## ordered Cd$_{0.75}$Zn$_{0.25}$S$_{0.75}$Te$_{0.25}$ (space group P3m1, trigonal), biaxial ε$_{∥}$ = -1.5%, (0001) plane
DFT-LDA results
atomic volume: 24.5 Å^3/atom

## Zr$_{3}$NbN$_{4}$ (zirconium niobium nitride) (space group Pm-3m, cubic)
PET-OMAD-S (machine-learned potential) results
atomic volume: 11.5 Å^3/atom

## ordered Ga$_{0.4}$Al$_{0.6}$As (space group Cm, monoclinic), at a pressure of 2 GPa
HISS+SOC results
calculated lowest direct band-gap energy E$_{dir}$: 2.763 eV

## MgZn$_{2}$S$_{2}$Se (space group P3m1, trigonal)
HSE results
average electron effective mass: 0.19 mₑ

## PbCaO$_{2}$ (lead calcium oxide) (space group Pnma, orthorhombic), at a pressure of 8 GPa
r²SCAN results
softest optical mode frequency at q = 0 (negative if unstable): 34.87 cm⁻¹
average high-frequency dielectric constant: 5.332
long-wavelength refractive index n$_{∞}$ averaged over polarisation directions: 2.309

## Pb$_{3}$Si$_{3}$Ge$_{2}$ (space group Pmm2, orthorhombic)
HSE12s results
atomic volume: 27.5 Å^3/atom

## Sc$_{6}$Sn$_{2}$O (scandium tin oxide) (space group Fm-3m, cubic)
PET-OMAD-S (machine-learned potential) results
bulk modulus B: 82 GPa

## ordered Al$_{2}$Zr$_{0.5}$Ti$_{0.5}$O$_{5}$ (space group Amm2, orthorhombic)
HSE results
formation energy: -3.19 eV per atom

## Cd3ZnSe4 (space group R3m), at 2 GPa
HSE results
remark: without LO-TO splitting
highest optical phonon frequency at Γ: 231 cm⁻¹

## Hf3ScTi4Sb4 (space group I4mm)
r²SCAN results
softest optical mode frequency at q = 0 (negative if unstable): 65.67 cm⁻¹

## intermetallic TiPtPd$_{2}$ (space group P4/mmm, tetragonal)
r2SCAN+rVV10 results
formation energy: -0.78 eV per atom

## CdSe (cadmium selenide) (space group P6$_{2}$22, hexagonal)
Stillinger-Weber (force field) results
atomic volume: 26.7 Å^3/atom
observed: CdSe (P63mc): volume 28.05 Å³/atom (diffraction)

## Rb$_{2}$CaMgF$_{6}$ (rubidium calcium magnesium fluoride) (space group Fm-3m, cubic)
HISS results
bulk modulus B: 63 GPa

## ordered Hf$_{0.75}$Zr$_{0.25}$O$_{2}$ (space group P-4m2, tetragonal), biaxial ε$_{∥}$ = -0.75%, (100) plane
DFT-LDA results
calculated E$_{g}$: 4.18 eV

## LiCuSe (lithium copper selenide) (space group F-43m, cubic), with the lattice vectors of LiCuS
SG4 results
calculated lowest direct band-gap energy E$_{dir}$: 0.948 eV

## OsTlCl$_{6}$ (osmium thallium chloride) (space group R-3m, rhombohedral)
HSE results
calculated E$_{g}$: 2.16 eV

## TaPt2 (space group Immm)
r²SCAN results
atomic volume: 15.8 Å^3/atom
observed: TaPt2 (Cmcm): volume 15.90 Å³/atom (diffraction)

## β-SrHN
r²SCAN results
ε(0): 33.7

## InSbGeTe4 (space group R3m)
DFT-LDA results
atomic volume: 28.5 Å^3/atom

## ordered Na$_{0.5}$Li$_{0.5}$TaS$_{2}$ (space group P-3m1, trigonal)
HSE12 results
calculated lowest direct band-gap energy E$_{dir}$: 2.253 eV

## Cu$_{2}$Si (copper silicide) (space group Cmcm, orthorhombic)
r²SCAN results
atomic volume: 11.9 Å^3/atom

## intermetallic V$_{3}$Pd$_{6}$Zn$_{2}$Cd (space group Cmmm, orthorhombic)
HSE results
atomic volume: 14.4 Å^3/atom

## SbF$_{3}$ (space group Cmcm, orthorhombic)
PET-MAD-S 1.6 (machine-learned potential) results
formation energy: -2.40 eV per atom
observed: SbF3 (Ama2): formation enthalpy -916 kJ/mol (298 K)

## intermetallic CsRb$_{2}$Bi (space group Fm-3m, cubic)
HSE results
calculated density: 4.477 g/cc
average distance from each atom to its closest neighbor: 3.953 Å
cell length a: 9.129 Å
mean distance d$_{avg}$ of the 8 nearest atoms from the Bi site: 3.953 Å

## Zr2Pt2GaSb (space group I-42d), at 4 GPa
HSE results
remark: without LO-TO splitting
highest optical phonon frequency at Γ: 250 cm⁻¹

## intermetallic Ti$_{2}$Sn (space group P6$_{3}$/mmc, hexagonal)
GGA-PBEsol results
density of states within about 0.2 eV of the Fermi energy: 0.605 states/eV per atom

## A15 V$_{3}$Au
PET-MAD-S 1.6 (machine-learned potential) results
atomic volume: 14.2 Å^3/atom
observed: V3Au (Pm-3m): volume 15.57 Å³/atom (diffraction)

## Ba$_{2}$SrIn$_{3}$Sn$_{3}$H$_{3}$ (space group R3, rhombohedral)
PBE0+SOC results
bulk modulus B: 38 GPa

## Li$_{3}$GdAs$_{2}$ (lithium gadolinium arsenide) (space group P-3m1, trigonal)
HSE results
remark: without LO-TO splitting
highest optical phonon frequency at Γ: 441 cm⁻¹

## AgAlS$_{2}$ (silver aluminum sulfide) (space group P3m1, trigonal), (11-20) in-plane biaxial strain of +1.5%, no out-of-plane cell relaxation
HSE results
calculated lowest direct band-gap energy E$_{dir}$: 2.930 eV
observed: unstrained AgAlS2 (chalcopyrite, I-42d): band gap 3.13 eV

## Sn$_{5}$Te (tin telluride) (space group C2/m, monoclinic)
BLYP results
density of states within about 0.2 eV of the Fermi energy: 0.504 states/eV per atom

## ZnPt2In (space group Pmm2), +0.5% biaxial strain in the (010) plane
rMS-RPBEl results
atomic volume: 16.1 Å^3/atom